Cs4Ge(P2Se6)2 (Pca21): theory against experiment

Volume. Calculations give 32.05 Å³/atom with r²SCAN+D3, 31.57 Å³/atom with rev-vdW-DF2, 34.22 Å³/atom with r²SCANh, 31.37 Å³/atom with optB86b-vdW, 31.52 Å³/atom with PBE+D3, 32.63 Å³/atom with r²SCAN+D4, 34.16 Å³/atom with r²SCAN0, 31.02 Å³/atom with vdW-DF3-opt2, 36.45 Å³/atom with BEEF-vdW, 31.96 Å³/atom with rVV10, 35.7 Å³/atom with vdW-DF2, 31.24 Å³/atom with revPBE+D3, 33.97 Å³/atom with DFT-r2SCAN and 29.11 Å³/atom with DFT (LDA). Measurements give 32.01 Å³/atom (293 K, diffraction).